Crystal, Symmetry, System, Theory, Remark, Result, observed
magnesium metagermanate, "P2_1/m, #11", [010] axis strained uniaxially by +1.5%, HSE06+D3, -, a 5.516 Å; lattice constant b 3.019 Å; lattice parameter c 7.443 Å; D_calc 3.927 g/cm³; mean NN distance 1.789 Å; minimum first-shell coordination distance d_min of Ge 1.718 Å, "unstrained MgGeO3 (ilmenite, R-3): density = 4.97 g/cm³"
CaNiGa6, "P4/mmm, #123", -, PBEsol+DMFT, -, largest screened d-shell local moment in the paramagnetic phase 0.035 μB; maximum equal-time d-shell moment 0.958 μB; quasiparticle mass enhancement factor m*/mb 1.031, -
C16H22Br6F2N2Si, P-1, -, SevenNet-l3i5+D3(BJ) (machine-learned potential), -, Hill-averaged shear modulus GH 3.29 GPa; isotropic Young's modulus in the Voigt–Reuss–Hill (VRH) scheme 8.95 GPa; Hill-averaged Poisson ratio 0.359, -
ZrTaNbMoS8, "Pmm2, #25", -, r2SCAN+D3(BJ), doubtful, density of electronic states g(E) within roughly 0.4 eV on either side of the Fermi level 0.364 states/eV per atom, -
K2TiBr4I2, C2/m, at 3 GPa, DFT (PBEsol), -, optical absorption threshold at 10 per micron 1.237 eV; 589 nm reflectivity 22.16 %; refractive index at 589 nm 2.051; extinction coefficient k at 589 nm 1.109; refractive index at 193 nm 2.357; extinction coefficient k at 193 nm 0.659, -
ZrTiSe4, "P2/m, #10", under biaxial strain of -2% in the (001) plane, HSE06+D3(BJ), -, cell volume per atom 21 Å3/atom, unstrained ZrTiSe4 (P2/m): volume = 23.13 Å³/atom (diffraction)
V2GaC, "P6_3/mmc, #194", under biaxial strain of +2.4% in the (10-10) plane, HSEsol, -, calculated Eg 0.0 eV, -
VNiCl4I2, "C2/m, #12", -, DFT (LDA), -, density of electronic states g(E) within roughly 0.2 eV on either side of the Fermi level 1.440 states/eV per atom; maximum site-projected spin moment 0.000 μB, -
SiSn, "P6_3mc, #186", under biaxial strain of +2% in the (0001) plane, DFT (PBEsol), -, cell volume per atom 28 Å3/atom, -
chalcopyrite silver indium selenide, "I-42d, #122", +1% biaxial (110) strain at constant perpendicular cell length, DFT (PBEsol), -, ΔE vs. the undeformed cell 1.938 meV per atom; mean in-plane stress (negative in compression) 1.149 GPa, -
Nb9S8, "P1, #1", -, DFT (r2SCAN), -, cell volume per atom 18 Å3/atom, -
delta-tungsten mononitride, "P-6m2, #187", [0001] axis strained uniaxially by +3%, hybrid DFT (HSE06), -, calculated Eg 0.0 eV, -
SbGaSe2Te, R3m, -, r2SCAN+D3(BJ), -, a 3.943 Å; lattice parameter c 57.64 Å; D_calc 6.124 g/cm³; mean NN distance 2.764 Å; minimum first-shell coordination distance d_min of Te 2.670 Å; largest Te–ligand distance in the first coordination shell 2.922 Å, -
brownmillerite-type Sr2In2O5, -, -, DFT (r2SCAN), -, cell volume per atom 16 Å3/atom, volume = 15.46 Å³/atom (diffraction)
Ba2HfSe4, "I4/mmm, #139", -, PET-MAD-S 1.6 (machine-learned potential), without LO-TO splitting, highest optical phonon frequency at Γ 220 1/cm, -
Mn3Al3SiGe2, "Aem2, #39", -, DFT (PBEsol), -, cell volume per atom 12 Å3/atom, -
Cu2HgSnSe2S2, "Fmm2, #42", under biaxial strain of -1.6% in the (001) plane, DFT (PBEsol), -, ΔE vs. the undeformed cell 2.565 meV per atom; mean in-plane stress (negative in compression) -1.099 GPa, -
ScB3N4, "Amm2, #38", "chemically ordered, Imm2", hybrid DFT (HSE06), -, D_calc 3.423 g/cm³; mean NN distance 1.582 Å; a 2.640 Å; lattice constant b 7.069 Å; lattice parameter c 6.936 Å, -
SrCa7Ni4, P1, +4.5% biaxial strain in the (100) plane, hybrid DFT (HSE06), -, cell volume per atom 32 Å3/atom, -
Ti2NiZn5, "I4/mmm, #139", -, DFT (r2SCAN), -, a 3.874 Å; lattice parameter c 14.78 Å; D_calc 7.207 g/cm³; mean NN distance 2.610 Å; minimum first-shell coordination distance d_min of Zn 2.577 Å; largest Zn–ligand distance in the first coordination shell 2.855 Å, -
Nb2MnIr3, "Cmmm, #65", FM configuration, DFT (PBEsol), -, cell volume per atom 15 Å3/atom, -
Rb2NaZnF6, Fm-3m, -, DFT (r2SCAN), -, wavenumber of the lowest-lying optical phonon at the Brillouin zone centre (negative if imaginary) 93.46 1/cm, -
SrPd2GeP, "I4mm, #107", -, SevenNet-l3i5 (machine-learned potential), -, formation energy per atom -0.8 eV atom⁻¹, -
Ag2HgSnTe4, "Amm2, #38", -, PBEsol+D3(BJ), doubtful: it includes the strain energy of another functional's geometry, energy difference ΔE with respect to the I-42m ordered configuration 34.36 meV per atom, -
RbTiPO5, Pna21, at 10 GPa, DFT (r2SCAN), -, calculated direct band gap 3.723 eV, "RbTiPO5 (Pna21) at ambient pressure: optical gap = 3.35 eV (along b, polarized transmission)"
NaHTe, "P2_1/m, #11", -, BEEF-vdW, -, formation energy per atom -0.4 eV atom⁻¹, -
YZn2Ga2, "P4/nmm, #129", -, DFT (PBEsol), -, D_calc 6.793 g/cm³; mean NN distance 2.573 Å; a 4.061 Å; lattice parameter c 10.65 Å; d_avg (Zn site to first-shell neighbours) 2.496 Å, -
FePdNi, "P-6m2, #187", -, DFT (r2SCAN), -, E − E(C2/m) 65.88 meV per atom; Hill-averaged Poisson ratio 0.325; longitudinal wave velocity of the polycrystalline aggregate 5.450 km s⁻¹; polycrystalline shear wave velocity 2.774 km s⁻¹; Debye temperature ΘD from the average sound velocity 396.9 K, -
C6N6S3, "P2_1, #4", pressurized to 2 GPa, rVV10, -, me* 1.14 m₀, -
PrRhNiSnSb, "P4/nmm, #129", -, DFT (PBEsol), -, 589 nm reflectivity 49.57 %; refractive index at 589 nm 2.734; extinction coefficient k at 589 nm 2.783; refractive index at 193 nm 1.712; extinction coefficient k at 193 nm 2.185, -
La4Pt2Pd2As3P, C2, +1% biaxial strain in the (001) plane, MACE-MPA-0 (machine-learned potential), -, cell volume per atom 23 Å3/atom, -
Ba2Ru2AsPF2, "Imma, #74", shear strain of +1.5% between the [100] and [001] directions, DFT (PBEsol), -, ΔE vs. the undeformed cell 0.507 meV per atom; τ_shear 0.575 GPa, -